DFT results

PBEsol gives SiC (P3m1) a C33 of 501.7 GPa, a C44 of 129.5 GPa, a Hill-averaged Poisson ratio of 0.181, a polycrystalline longitudinal elastic wave velocity vl of 11.76 km/s, a shear sound speed (polycrystalline) of 7.340 km/s and a θD from elastic constants of 1092 K. As measured, SiC (phase not stated) has a Poisson's ratio of 0.14 (ceramic), a longitudinal speed of sound of 12021 m/s, or 12.021 km/s (ceramic, direct sintered, density 3.147 g/cm3, ultrasonic), a transverse speed of sound of 7.54 km/s (ceramic, armour-grade tile, density 3.152 g/cm3, ultrasonic) and a Debye temperature of 1200 K (298 K).
r2SCAN predicts that CaCuN (P6₃/mmc) has a heat of formation of -0.29 eV/atom.
r2SCAN predicts that Mo₂N (P4₂/mnm) (with the lattice vectors of Ti₂N) has a N(E) within ~0.2 eV of EF of 0.608 states/eV per atom.
rev-vdW-DF2 predicts that rock-salt YS (Fm-3m) (-0.8% biaxial strain in the (001) plane) has a V/N of 20.5 Å^3/atom. As measured, unstrained YS (Fm-3m) has a volume of 20.65 Å³/atom (diffraction).
PET-OMat-S+D3(BJ) (machine-learned potential) predicts that fluorite-type BaF₂ (uniaxially strained by +2.4% along [001], zero transverse strain) has an E_strain of 3.286 meV/atom and a uniaxial stress (tension positive) of 2.088 GPa.
MS2 predicts that CaGe₂Ni₂ (I4/mmm) has a N(E) within ~0.2 eV of EF of 0.597 states/eV per atom.
PBEsol gives zinc-blende TeZn (-2.4% (001) biaxial strain) a calculated lowest direct bandgap of 1.281 eV. When unstrained TeZn (F-43m) is measured, the band gap is 2.3 eV (bulk).
PBEsol predicts that AlIrRuTi (F4̄3m) has a V/N of 13.7 Å^3/atom.
LDA gives zinc-blende AlAs (+3% [001] uniaxial strain) a lowest ω_opt(Γ) (< 0 if imaginary) of 356.1 cm^-1.
PBEsol gives AuCu I a heat of formation of -0.06 eV/atom. When AuCu (P4/mmm) is measured, the formation enthalpy is -18 kJ/mol (at 320 K, by liquid tin solution calorimetry).
GW (G0W0 from PBE) predicts that ordered Mg₀.₅Zn₀.₅O (P4̄m2) (+1.6% (100) biaxial strain) has a calculated band gap of 3.59 eV. When Mg0.5Zn0.5O (alloy) is measured, the band gap is 4.5 eV (film, metastable solid solution).
PBEsol predicts that CsCl-type PtSc has a V/N of 17.4 Å^3/atom. As measured, it has a volume of 17.48 Å³/atom (diffraction).
PBE+D3(BJ) gives GaHSiSr (P3m1) (+2% (0001) biaxial strain) a calculated lowest direct bandgap of 0.742 eV.
PBEsol predicts that CuPd₃ (Pm3̄m) has a bulk modulus B0 of 195 GPa.
r2SCAN gives 3C-Ag (at 6 GPa) a calculated band gap of 0.00 eV. When Ag (Fm-3m) at ambient pressure is measured, the band gap is 0 eV (a metal, no gap).
PBE gives AsB₂Sb (P4̄m2) a lowest ω_opt(Γ) (< 0 if imaginary) of 156.4 cm^-1.
PET-OMAD-S (machine-learned potential) gives ordered Cd₀.₅Zn₀.₅S (R3m) a C44 of 20.77 GPa, a Hill-averaged Poisson ratio of 0.339, a polycrystalline longitudinal elastic wave velocity vl of 4.615 km/s, a shear sound speed (polycrystalline) of 2.277 km/s and a θD from elastic constants of 272.1 K.
PBEsol gives FH₃K₄ (Pm3̄m) a mass density of 1.806 g/cm³, a mean distance to the closest neighbouring atom of 2.737 Å, a cell parameter a of 5.474 Å, an avg. distance from F to its 6 NNs of 2.737 Å and an avg. distance from H to its 6 NNs of 2.737 Å.
PBEsol+D3 predicts that hawleyite (CdS) (-1.2% (001) biaxial strain) has an orientationally averaged effective hole mass (harmonic average) of 0.300 mₑ, an E_strain of 1.042 meV/atom and a mean in-plane stress (negative in compression) of -0.597 GPa. In the lab, unstrained CdS (phase not stated) shows a hole mass of 0.8 m_e (weighted average).
PBE gives ordered Hg₀.₅Zn₀.₅S (P3m1) a CBM effective mass of 0.06 mₑ.
PBEsol gives C₂Hf₂NTa (P3̄m1) a lowest ω_opt(Γ) (< 0 if imaginary) of 107.1 cm^-1, a phonon-limited basal-plane resistivity at 300 K of 14.97 μΩ cm, a ρc (phonon-limited, 300 K) of 23.04 μΩ cm, a total EPC strength λ of 0.517 and a mean free path of electrons at 300 K of 7.293 nm.
LDA gives LiPZn (F4̄3m) a calculated band gap of 1.08 eV. Experiment gives it a band gap of 2.04 eV (optical measurement at room temperature).
r2SCAN gives Al₃NiRu₂ (P3̄m1) a N(E) within ~0.4 eV of EF of 0.235 states/eV per atom.
LAK gives Be₂N₂Sr (I4/mcm) a V/N of 12.1 Å^3/atom. As measured, it has a volume of 11.93 Å³/atom (diffraction).
PBEsol+D3(BJ) predicts that zinc-blende BN (+1% (001) biaxial strain) has a V/N of 5.9 Å^3/atom. When unstrained BN (F-43m) is measured, the volume is 5.91 Å³/atom (diffraction).
PBE predicts that antifluorite Be₂C (-1.6% (001) biaxial strain) has a V/N of 6.6 Å^3/atom. Experimentally, unstrained Be2C (Fm-3m) has a volume of 6.77 Å³/atom (diffraction).
revPBE gives HfZr2CN2 (I4mm) a N(E) within ~0.2 eV of EF of 0.247 states/eV per atom.
PBEsol gives CdMgTe₃Zn (P3m1) (remark: doubtful) an average ε∞ of 7.858, a directionally averaged lattice thermal conductivity κL at 300 K of 4.648 W/(m·K), a 300 K lattice thermal conductivity (LTC) transverse to the c axis of 5.022 W/(m·K), a c-axis lattice thermal conductivity at 300 K of 3.900 W/(m·K), an average lattice thermal conductivity of the isotopically pure crystal at 300 K of 4.752 W/(m·K) and a n_avg (long-wavelength limit, mean over directions) of 2.803.
PBE predicts that CSi₂Sn (Fmm2) (uniaxially strained by +2% along [001], zero transverse strain) has an E_strain of 3.831 meV/atom and a uniaxial stress (tension positive) of 3.248 GPa.
PBE gives wurtzite AlN (+1% (0001) biaxial strain) a calculated lowest direct bandgap of 3.855 eV. In experiments on unstrained AlN (wurtzite, P63mc), the band gap is 6.28 eV (300 K).
RPBE predicts that CHfNZr (P3m1) has a heat of formation of -1.24 eV/atom.
GW (G0W0 from PBE) predicts that ordered Mg₀.₅Hg₀.₅S (P4̄m2) has a calculated lowest direct bandgap of 1.982 eV.